Simulation summary

At the DFT-r2SCAN level, Ti4Zn3Al (Pmmm) shows an atomic volume of 15.6 Å³ per atom. At the DFT-r2SCAN level, a (011)-oriented surface of La2Ir5B4 (Fmmm) shows a γ_surf of 1.83 J/m². At the DFT-r2SCAN level, a (02-21)-oriented surface of Rb2Mg3H8 (R-3m) (remark: perhaps lowered by a distortion) shows a γ_surf of 0.33 J/m². According to DFT-r2SCAN, the (0001) surface of MgMoN2 (P63/mmc) (remark: may be polar) has a γ_surf of 3.79 J/m². At the DFT-HSE06 level, YBO3 (Pnma) shows a theoretical direct band gap of 6.56 eV, a mass density of 4.59 g/cm³ and a decomposition energy ΔEd (compound minus competing phases) of 83 meV atom⁻¹. According to DFT-r2SCAN, ScGa3N4 (Cm) has an atomic volume of 12.1 Å³ per atom. According to DFT-HSE06, YSb3S6 (P21/m) has a theoretical band gap of 1.62 eV. At the r²SCAN+DMFT on the frontier bands at 600 K, paramagnetic level, Ca2VO3 (P-3m1) shows a PM-phase gap of the frontier-band model within DMFT of 4.21 eV and a long-lived μ_loc (DMFT, frontier bands) of 3 μB. According to derived from the RPA on the volume (on r²SCAN's orbitals), SiNF (Pmn21) has a mass density ρ within the random phase approximation (RPA) of 2.863 g/cm³. At the DFT-r2SCAN level, a (010)-oriented surface of Co3Al2Ge2 (Immm) shows a γ_surf of 1.57 J/m². At the r²SCAN+rVV10 level, Ga2VSe4 (P-3m1) shows a largest atom-resolved magnetic moment of 2.35 μB, a spontaneous magnetization of 0.00 T and an energetic preference for ferromagnetism over the lowest-lying alternative ordering of -50 meV per magnetic atom. At the DFT-r2SCAN level, PbMo6Se8 (R-3) shows an atomic volume of 21.6 Å³ per atom. At the DFT-PBEsol level, a (100)-oriented surface of Fe7Al12 (P-1) shows a γ_surf of 1.95 J/m². At the DFT-r2SCAN level, AgGaTeSe (I212121) shows a total magnetic moment per atom of 0.00 μB per atom. At the r²SCAN+rVV10 level, LaNb2Os2 (I4/mmm) shows a ΔEf of -0.23 eV per atom. According to DFT-r2SCAN, monoclinic CoGeO3 has an atomic volume of 11.0 Å³ per atom. As measured, it has a volume of 11.11 Å³/atom (diffraction). At the r²SCAN+rVV10 level, Sm2Ru3Ge5 (Ibam) shows a shear modulus μ of 79 GPa and a Young's modulus of elasticity of 201 GPa. At the DFT-r2SCAN level, half-Heusler ScPtBi shows a bulk modulus of 110 GPa. At the a test of r²SCAN+U's magnetic order (no splitting calculated) level, Cu5Cr2O10 (P-1) (remark: not an altermagnet) shows a mean AM spin splitting at the HSE06 level of 0.000 eV. At the r²SCAN+U level, Ca2FeRhO6 (P21/c) shows a total magnetic moment per atom of 0.00 μB per atom. At the DFT-r2SCAN level, IrCuB (Fdd2) shows a ΔEf of -0.21 eV per atom. According to DFT-r2SCAN, a (11-3)-oriented surface of Pd5P (C2/m) has a WF of 4.79 eV. At the DFT-r2SCAN level, a (110)-oriented surface of perovskite YRuO3 shows a valence band maximum below the vacuum level of 3.98 eV. According to DFT-r2SCAN, Zr3Si2 (P4/mbm) has a mass density of 5.85 g/cm³, a decomposition energy ΔEd (compound minus competing phases) of -27 meV atom⁻¹, a cohesive energy Ec of 6.21 eV per atom and a Fermi-level density of states of 0.76 per eV per atom. Experimentally, it has a density of 5.88 g/cm³ (U3Si2 type).